{"formula": "Co7Pd3", "sg": "P3m1", "xc": "DFT-PBE", "unit-cell edge length a [angstrom]": 2.623, "lattice parameter c [angstrom]": 20.84, "volumetric mass density [g/cc]": 9.789, "mean nearest-neighbour distance [angstrom]": 2.509, "minimum distance from Co to its nearest neighbors [angstrom]": 2.423, "maximum distance from Co to its first-shell neighbors [angstrom]": 2.671}
{"formula": "MoNb3O8", "sg": "Cmmm", "case": "-3% biaxial strain in the (100) plane", "xc": "DFT-r2SCAN", "unit-cell edge length a [angstrom]": 6.682, "cell length b [angstrom]": 7.007, "lattice parameter c [angstrom]": 5.734, "volumetric mass density [g/cc]": 6.218, "mean nearest-neighbour distance [angstrom]": 1.975, "minimum distance from Nb to its nearest neighbors [angstrom]": 1.937}
{"formula": "ordered InP0.25As0.5Sb0.25", "sg": "Amm2", "case": "+1.6% uniaxial strain along [010]", "xc": "DFT-PBE", "unit-cell edge length a [angstrom]": 4.412, "cell length b [angstrom]": 8.996, "lattice parameter c [angstrom]": 12.38, "volumetric mass density [g/cc]": 5.151, "mean nearest-neighbour distance [angstrom]": 2.665, "minimum distance from In to its nearest neighbors [angstrom]": 2.627}
{"formula": "CoGeNi3Si3", "sg": "Pm", "case": "+1.2% biaxial strain in the (001) plane", "xc": "DFT (LDA)", "unit-cell edge length a [angstrom]": 5.238, "cell length b [angstrom]": 3.263, "lattice parameter c [angstrom]": 5.582, "volumetric mass density [g/cc]": 6.822, "mean nearest-neighbour distance [angstrom]": 2.263, "minimum distance from Si to its nearest neighbors [angstrom]": 2.242}
{"formula": "ClNZr2", "sg": "P-6m2", "case": "+1.2% biaxial strain in the (0001) plane", "xc": "DFT-PBE", "unit-cell edge length a [angstrom]": 3.187, "lattice parameter c [angstrom]": 7.047, "volumetric mass density [g/cc]": 6.210, "mean nearest-neighbour distance [angstrom]": 2.453, "minimum distance from Zr to its nearest neighbors [angstrom]": 2.348, "maximum distance from Zr to its first-shell neighbors [angstrom]": 2.348}
{"formula": "ordered In0.75Al0.25Se", "sg": "I-42m", "xc": "DFT-PBEsol", "unit-cell edge length a [angstrom]": 7.948, "lattice parameter c [angstrom]": 6.489, "volumetric mass density [g/cc]": 5.569, "mean nearest-neighbour distance [angstrom]": 2.654}
{"formula": "Fe3K5O6", "sg": "I-42d", "xc": "PBE+U", "unit-cell edge length a [angstrom]": 8.605, "lattice parameter c [angstrom]": 14.23}
{"formula": "AgCuMg", "sg": "Imma", "case": "+2% uniaxial strain along [010]", "xc": "DFT-PBEsol", "unit-cell edge length a [angstrom]": 4.955, "cell length b [angstrom]": 5.566, "lattice parameter c [angstrom]": 7.137, "volumetric mass density [g/cc]": 6.605, "mean nearest-neighbour distance [angstrom]": 2.651, "minimum distance from Ag to its nearest neighbors [angstrom]": 2.580}
{"formula": "ordered Sb2S1.5Se1.5", "sg": "Pm", "xc": "PBE+D3(BJ)", "unit-cell edge length a [angstrom]": 11.14, "cell length b [angstrom]": 3.914, "lattice parameter c [angstrom]": 11.40, "volumetric mass density [g/cc]": 5.483, "mean nearest-neighbour distance [angstrom]": 2.611, "angle between the a and c axes of the conventional cell [°]": 90.96}
{"formula": "B2Fe2Ir", "sg": "Pnnm", "xc": "DFT-PBE", "unit-cell edge length a [angstrom]": 7.165, "cell length b [angstrom]": 9.359, "lattice parameter c [angstrom]": 2.869}
{"formula": "ordered In0.2Al0.8P0.5Sb0.5", "sg": "Cm", "case": "+1.5% uniaxial strain along [010]", "xc": "DFT-r2SCAN", "unit-cell edge length a [angstrom]": 21.72, "cell length b [angstrom]": 4.223, "lattice parameter c [angstrom]": 11.67, "volumetric mass density [g/cc]": 3.897, "mean nearest-neighbour distance [angstrom]": 2.474, "minimum distance from In to its nearest neighbors [angstrom]": 2.566}
{"formula": "HgIn", "sg": "R-3m", "xc": "DFT-r2SCAN", "remark": "doubtful: the k-mesh, or the interpolation on it, may be too coarse", "unit-cell edge length a [angstrom]": 3.688, "lattice parameter c [angstrom]": 13.07, "volumetric mass density [g/cc]": 10.21, "mean nearest-neighbour distance [angstrom]": 3.046, "minimum distance from Hg to its nearest neighbors [angstrom]": 3.046, "maximum distance from Hg to its first-shell neighbors [angstrom]": 3.046, "expt.": "a = 3.576, c = 13.068 Å (diffraction)"}
{"formula": "ordered Cd0.5Hg0.5Te", "sg": "P3m1", "case": "-1% biaxial strain in the (0001) plane", "xc": "DFT-PBEsol", "unit-cell edge length a [angstrom]": 4.539, "lattice parameter c [angstrom]": 7.576, "volumetric mass density [g/cc]": 6.979, "mean nearest-neighbour distance [angstrom]": 2.798, "minimum distance from Hg to its nearest neighbors [angstrom]": 2.804, "maximum distance from Hg to its first-shell neighbors [angstrom]": 2.814}
{"formula": "ordered Ba0.5Sr0.5HfO3", "sg": "P4/mmm", "case": "-1.5% biaxial strain in the (001) plane", "xc": "DFT-r2SCAN", "unit-cell edge length a [angstrom]": 4.072, "lattice parameter c [angstrom]": 8.330, "volumetric mass density [g/cc]": 8.149, "mean nearest-neighbour distance [angstrom]": 2.214, "minimum distance from O to its nearest neighbors [angstrom]": 2.036, "maximum distance from O to its first-shell neighbors [angstrom]": 2.112}
{"formula": "O3-type NaO2Ru", "case": "-4.5% uniaxial strain along [0001]", "xc": "DFT-PBE", "unit-cell edge length a [angstrom]": 3.159, "lattice parameter c [angstrom]": 15.26, "volumetric mass density [g/cc]": 5.894, "mean nearest-neighbour distance [angstrom]": 2.163, "minimum distance from O to its nearest neighbors [angstrom]": 2.093, "maximum distance from O to its first-shell neighbors [angstrom]": 2.093, "expt.": "unstrained NaO2Ru (R-3m): a = 3.018, c = 16.493 Å (diffraction)"}
{"formula": "PdPtSi2", "sg": "Cc", "xc": "DFT-PBE", "unit-cell edge length a [angstrom]": 7.101, "cell length b [angstrom]": 12.15, "lattice parameter c [angstrom]": 5.640, "volumetric mass density [g/cc]": 9.769, "mean nearest-neighbour distance [angstrom]": 2.449, "angle between the a and c axes of the conventional cell [°]": 90.05}
{"formula": "O9Ta2Zn4", "sg": "P-3c1", "xc": "DFT (LDA)", "unit-cell edge length a [angstrom]": 5.120, "lattice parameter c [angstrom]": 14.01, "volumetric mass density [g/cc]": 8.012, "mean nearest-neighbour distance [angstrom]": 1.938, "minimum distance from Ta to its nearest neighbors [angstrom]": 1.890, "maximum distance from Ta to its first-shell neighbors [angstrom]": 2.121}
{"formula": "Ho2In2Mn15", "sg": "R-3m", "xc": "DFT-PBE", "unit-cell edge length a [angstrom]": 8.874, "lattice parameter c [angstrom]": 11.88}
{"formula": "AuCuSn2", "sg": "P-3m1", "xc": "DFT-PBE", "unit-cell edge length a [angstrom]": 4.309, "lattice parameter c [angstrom]": 5.335, "volumetric mass density [g/cc]": 9.635, "mean nearest-neighbour distance [angstrom]": 2.719, "expt.": "a = 4.26, c = 5.269 Å (single crystal, X-ray diffraction)"}
{"formula": "ordered EuCd0.5Zn0.5", "sg": "P4/mmm", "case": "at 3 GPa", "xc": "DFT-PBEsol", "unit-cell edge length a [angstrom]": 3.627, "lattice parameter c [angstrom]": 7.415, "volumetric mass density [g/cc]": 8.200, "mean nearest-neighbour distance [angstrom]": 3.131, "minimum distance from Cd to its nearest neighbors [angstrom]": 3.235, "maximum distance from Cd to its first-shell neighbors [angstrom]": 3.708}
{"formula": "IrPd2Si4Ti", "sg": "Pm", "case": "-1% biaxial strain in the (001) plane", "xc": "DFT-PBEsol", "unit-cell edge length a [angstrom]": 5.139, "cell length b [angstrom]": 3.834, "lattice parameter c [angstrom]": 6.211, "volumetric mass density [g/cc]": 8.392, "mean nearest-neighbour distance [angstrom]": 2.451, "minimum distance from Ti to its nearest neighbors [angstrom]": 2.484}
{"formula": "CoNiSi", "sg": "F-43m", "xc": "DFT (LDA)", "unit-cell edge length a [angstrom]": 5.236, "volumetric mass density [g/cc]": 6.744, "mean nearest-neighbour distance [angstrom]": 2.267}
{"formula": "KO6Pb2Sc", "sg": "Amm2", "case": "at 4 GPa", "xc": "DFT-r2SCAN", "unit-cell edge length a [angstrom]": 8.368, "cell length b [angstrom]": 5.830, "lattice parameter c [angstrom]": 6.029, "volumetric mass density [g/cc]": 6.712, "mean nearest-neighbour distance [angstrom]": 2.153, "minimum distance from Pb to its nearest neighbors [angstrom]": 2.085}
{"formula": "ordered Hf0.25Ti0.75O2", "sg": "P2", "case": "+2.25% biaxial strain in the (001) plane", "xc": "DFT-PBE", "unit-cell edge length a [angstrom]": 4.777, "cell length b [angstrom]": 5.756, "lattice parameter c [angstrom]": 4.915, "volumetric mass density [g/cc]": 5.531, "mean nearest-neighbour distance [angstrom]": 1.909, "minimum distance from O to its nearest neighbors [angstrom]": 1.868}